Simulation summary

rev-vdW-DF2 predicts that copper iron diselenide (No. 111) has a μ_spin(Fe) of 2.66 μ_B.

HSEsol gives brownmillerite-type dicalcium ferrite a μ_spin(Fe) of 3.90 μ_B. Experimentally, it has an ordered moment of 4.5 μB (for Fe, 4.2 K).

B3LYP predicts that Bi3FeMo2O12 (C2/c) has a μ_spin(Fe) of 3.82 μ_B.

RPBE predicts that α-iron sesquioxide (No. 167) has a μ_spin(Fe) of 3.43 μ_B. In the lab, it shows an ordered moment of 5 μB (α, corundum, for Fe).

PBE+D3 gives calcite-type iron(III) borate (remark: D3 may have made this false) a μ_spin(Fe) of 3.72 μ_B. Measurements on FeBO3 (R-3c) find an ordered moment of 4.7 μB (for Fe, 77 K).

r²SCAN+D3 gives hexagonal iron monogermanide a μ_spin(Fe) of 2.28 μ_B. In experiments on FeGe (P6/mmm), the ordered moment is 1.6 μB (single crystal, for Fe, 4.2 K, single-crystal neutron diffraction).

vdW-DF-cx gives orthorhombic LaFeO3 (Pnma) a μ_spin(Fe) of 2.46 μ_B. Experiment gives it an ordered moment of 3.9 μB (orthorhombic perovskite, for Fe).

PBE+U predicts that terbium iron garnet (TbIG) (remark: 4f moments left out) has a μ_spin(Fe) of 3.88 μ_B.